Ba2Cu4Sn3Bi (space group P-4m2, no. 115), at the lattice parameters of Ba2Pd4Sn3Bi | r²SCAN | nearest-neighbor distance averaged over all atoms: 2.898 Å | mean radius of the first coordination shell around the copper site: 2.756 Å
NbMo8 (space group I4/mmm), +1% biaxial strain in the (001) plane, other dimensions held | MACE-MPA-0 (machine-learned potential) | energy difference ΔE with respect to the unstrained lattice: 6.988 meV atom⁻¹ | average in-plane stress (tensile positive): 6.825 GPa
AuZn5 (space group P21/m, no. 11) | LDA | electronic density of states near the Fermi level (within about 0.4 eV): 0.258 states/eV per atom
stannite-type Cu2CdGeTe4, +1.5% [110]/[001] shear strain | PET-MAD-S 1.6+D3(BJ) (machine-learned potential) | energy difference ΔE with respect to the unstrained lattice: 0.578 meV atom⁻¹ | τ_shear: 0.430 GPa
V2GaS4 (space group Fd-3m, no. 227) | GGA-PBEsol (remark: not the ground state) | magnetization M: 0.66 μB per atom
TaW2 (space group P63/mmc, no. 194) | vdW-DF-C09 | average volume per atom: 17.1 Å^3/atom
YCuO3 (space group Pm-3m, no. 221) | GGA-PBEsol | electronic density of states near the Fermi level (within about 0.2 eV): 0.204 states/eV per atom
Nb2PtSi2 (space group Immm, no. 71) | OFR2 | electronic density of states near the Fermi level (within about 0.2 eV): 0.353 states/eV per atom
V6GeSi (space group Pm-3, no. 200), at 6 GPa | r²SCAN | electronic density of states near the Fermi level (within about 0.2 eV): 1.400 states/eV per atom
CaPdSnGe (space group R3m, no. 160) | GGA-PBEsol | ΔHf: -0.55 eV/atom
Ag9Cu (space group C2/m, no. 12), at 8 GPa | r²SCAN | longest Cu–neighbour distance in the first coordination sphere: 2.856 Å | volume change: -6.065 %
Ru2NiAl2 (space group I4mm, no. 107), under uniaxial strain of -1.2% in the [001] direction | LAK | electronic density of states near the Fermi level (within about 0.2 eV): 0.923 states/eV per atom
Ag3InSn2 (space group P6/mmm, no. 191) | MACE-MPA-0 (machine-learned potential) | average volume per atom: 24.8 Å^3/atom
Cu2MnHfS4 (space group I-42m, no. 121) | GGA-PBEsol | magnetization M: 0.00 μB per atom
ScMnS3 (space group Pnma, no. 62) | GGA-PBEsol | magnetization M: 0.72 μB per atom
ThSi2-type yttrium disilicide, biaxially strained by -0.5% in the (110) plane | r2SCAN+rVV10 | electronic density of states near the Fermi level (within about 0.2 eV): 0.407 states/eV per atom
Ni2AuCu6Sn3 (space group Imm2), at 20 GPa | r²SCAN | average volume per atom: 12.7 Å^3/atom
Fe3Cu (space group P4/mmm, no. 123), at the lattice parameters of Fe3Ir | WC | electronic density of states near the Fermi level (within about 0.2 eV): 0.798 states/eV per atom | Fermi velocity averaged over the Fermi surface: 2.457 10⁵ m/s | degree of spin polarisation around EF: -39.38 % | largest on-site spin moment: 2.606 Bohr magnetons
Au8Zn2Al (space group C2/m) | PBEsol+D3(BJ) | electronic density of states near the Fermi level (within about 0.4 eV): 0.264 states/eV per atom
InGa6As3Sb4 (space group R3m, no. 160) | r²SCAN | average volume per atom: 27.1 Å^3/atom
In2MnZr2S6 (space group C2/m, no. 12) | HSE06 | magnetization M: 0.45 μB per atom
MoCoPt2 (space group Pmm2), spins up-up-down-down | AM05 | magnetization M: 0.00 μB per atom
Lu2Mo2C3 (space group C2/m, no. 12) | r²SCAN | a: 11.22 Å | b lattice parameter: 3.335 Å | c: 5.587 Å | calculated density: 9.716 g cm⁻³ | nearest-neighbor distance averaged over all atoms: 2.141 Å | lattice parameter β (conventional cell): 109.1 degrees
PbTi2SnO6 (space group Fm-3m, no. 225), at 2 GPa | GGA-PBEsol | average volume per atom: 11.8 Å^3/atom
monoclinic fergusonite lutetium orthoniobate, under uniaxial strain of +2% in the [010] direction | r2SCAN+SOC | calculated E_gap: 4.07 eV
NbSi (space group Cmmm) | GGA-PBEsol | average volume per atom: 15.4 Å^3/atom
phenanthrene (C14H10), at 1 GPa | r2SCAN+D3(BJ) (remark: without LO-TO splitting) | highest-frequency Γ mode without LO–TO splitting: 3226 1/cm [experiment: C14H10 (P21) at ambient pressure: highest zone-centre phonon 3088 cm⁻¹ (295 K, Raman scattering)]
Zr4Pt2NiPd (space group P1, no. 1), P1 configuration, 67% heteroatomic pairs | HSE06 | electronic density of states near the Fermi level (within about 0.4 eV): 0.596 states/eV per atom
C4H4Cl2 (space group P-1, no. 2), at 3 GPa | PET-OMAD-S+D3(BJ) (machine-learned potential) | average volume per atom: 10.5 Å^3/atom
V5Ge (space group Cmmm, no. 65) | GGA-PBEsol | ΔHf: -0.21 eV/atom
A15 V3Ni, -3% strain along [111], no Poisson relaxation | PET-OMAD-S (machine-learned potential) | energy difference ΔE with respect to the unstrained lattice: 11.39 meV atom⁻¹ | uniaxial stress (tension positive): -10.18 GPa
SnSi4CGe4 (space group I-4m2, no. 119) | GFN1-xTB (tight binding) | average volume per atom: 20.9 Å^3/atom